DFT results

## ScSiGeTaO8 [I-4m2], +0.8% biaxial strain in the (001) plane
B3LYP results
computed smallest direct gap: 5.998 eV

## CdZnPbHgS$_{4}$ [No. 8]
PBEsol+D3(BJ) results
computed smallest direct gap: 1.555 eV

## InAlPAs [P3m1], +1.5% uniaxial strain along [1-100]
DFT (PBEsol) results
computed smallest direct gap: 0.731 eV

## ordered HfS$_{1.5}$Se$_{0.5}$ [No. 6]
DFT-LDA results
computed smallest direct gap: 0.879 eV

## HfSn3S6Se2 [P3m1], +3% biaxial strain in the (10-10) plane
r²SCAN+D3(BJ) results
computed smallest direct gap: 1.222 eV

## AlKSe$_{2}$ [No. 122]
DFT (PBEsol) results
computed smallest direct gap: 2.589 eV

## TiSi2O6 [C2], +5.4% shear strain between [001] and [010]
HSE06 hybrid DFT results
computed smallest direct gap: 6.130 eV

## C$_{5}$H$_{5}$Cl$_{3}$GaN [No. 14]
rVV10 results
computed smallest direct gap: 4.013 eV

## Bi$_{2}$SO$_{5}$ [No. 1]
LC-ωPBE results
computed smallest direct gap: 8.778 eV

## ordered W$_{0.75}$Mo$_{0.25}$S$_{2}$ [No. 44]
r2SCAN meta-GGA results
computed smallest direct gap: 1.752 eV
observed: W0.75Mo0.25S2 (alloy, P63/mmc): optical gap = 1.9 eV (1 layer, reflectance contrast at room temperature)

## AgKH$_{3}$ [No. 139]
vdW-DF2 results
computed smallest direct gap: 0.946 eV

## NiCaF$_{6}$ [No. 148]
HSE06 hybrid DFT results
computed smallest direct gap: 4.402 eV
Hill-averaged shear modulus G$_{H}$: 18.72 GPa
modulus of elasticity (Hill average): 42.39 GPa
elastic constant C$_{11}$: 38.94 GPa
elastic constant C$_{12}$: -5.30 GPa
elastic constant C$_{13}$: 17.10 GPa

## Ca$_{2}$TeF$_{2}$ [No. 164], biaxial ε$_{∥}$ = -0.5%, (11-20) plane
HSE06 hybrid DFT results
computed smallest direct gap: 2.457 eV
E(ε) − E(0): 0.316 meV atom⁻¹
mean in-plane stress σ$_{∥}$ (positive = tensile): -0.486 GPa

## Ga$_{7}$InSe$_{5}$S$_{3}$ [No. 156], biaxial ε$_{∥}$ = -3%, (0001) plane
HSE06+D3 results
computed smallest direct gap: 2.690 eV
E(ε) − E(0): 18.77 meV atom⁻¹
mean in-plane stress σ$_{∥}$ (positive = tensile): -4.141 GPa

## GaInNa$_{2}$Te$_{4}$ [No. 121]
r2SCAN meta-GGA results
computed smallest direct gap: 0.965 eV

## α-cristobalite GeO2 [P41212], +1.2% shear strain between [100] and [001]
DFT-LDA results
computed smallest direct gap: 3.495 eV
observed: unstrained GeO2 (rutile, P42/mnm): band gap = 4.6 eV (single crystal, spectroscopic ellipsometry)

## ordered Ga$_{0.5}$Al$_{0.5}$Se [No. 187]
DFT-LDA results
computed smallest direct gap: 1.242 eV

## CdZnK$_{6}$H$_{10}$ [No. 121], biaxial ε$_{∥}$ = +2%, (001) plane
vdW-DF-C09 results
computed smallest direct gap: 3.627 eV

## Al5PSb4 [I-4], at 1.5 GPa
r²SCANh results
computed smallest direct gap: 2.250 eV

## Bi$_{2}$Sr$_{5}$OSe [No. 123]
DFT (PBEsol) results
computed smallest direct gap: 0.778 eV

## Zn$_{4}$SbP$_{3}$Cl$_{4}$ [No. 8]
HSE06+D3(BJ) results
computed smallest direct gap: 1.451 eV

## α-disodium carbonate
M06-SX results
computed smallest direct gap: 5.312 eV

## 21H-carborundum, biaxial ε$_{∥}$ = -1.5%, (0001) plane
r²SCAN-L results
computed smallest direct gap: 3.022 eV
observed: unstrained SiC (cubic, F-43m): smallest direct gap = 6.0 eV (300 K)

## InCuSi$_{2}$O$_{6}$ [No. 146]
evGW0@r²SCAN results
computed smallest direct gap: 2.550 eV

## Ba3ZnAs2O [P4/mmm]
B1WC results
computed smallest direct gap: 1.197 eV

## chalcopyrite silver selenogallate, at p = 2 GPa
revPBE0 results
computed smallest direct gap: 2.216 eV
observed: AgGaSe2 (I-42d) at ambient pressure: band gap = 1.83 eV

## Rb2ScSbTe4 [P2/m]
DD-r²SCANH results
computed smallest direct gap: 1.776 eV

## SnAg$_{2}$SrSe$_{4}$ [No. 121], lattice parameters set to CaAg$_{2}$SnSe$_{4}$ values
HSE06 hybrid DFT results
computed smallest direct gap: 1.668 eV

## α-elemental nitrogen [No. 205], relaxed from Pa-3
evGW@r²SCAN results
computed smallest direct gap: 15.26 eV
observed: N2 (Pa-3): optical gap = 8.5 eV (film, 6 K, VUV absorption)

## Ir2Sn2SeS [Pc]
DFT (PBEsol) results
computed smallest direct gap: 0.814 eV

## MgCd2HgTe4 [P3m1]
HSE06 hybrid DFT results
computed smallest direct gap: 1.190 eV
Hill-averaged shear modulus G$_{H}$: 14.29 GPa
modulus of elasticity (Hill average): 38.22 GPa
elastic constant C$_{11}$: 59.80 GPa
elastic constant C$_{12}$: 32.18 GPa
elastic constant C$_{13}$: 25.29 GPa

## Sr$_{3}$As$_{2}$O$_{8}$ [No. 166], lattice parameters set to Sr$_{3}$Nb$_{2}$O$_{8}$ values
r2SCAN meta-GGA results
computed smallest direct gap: 4.433 eV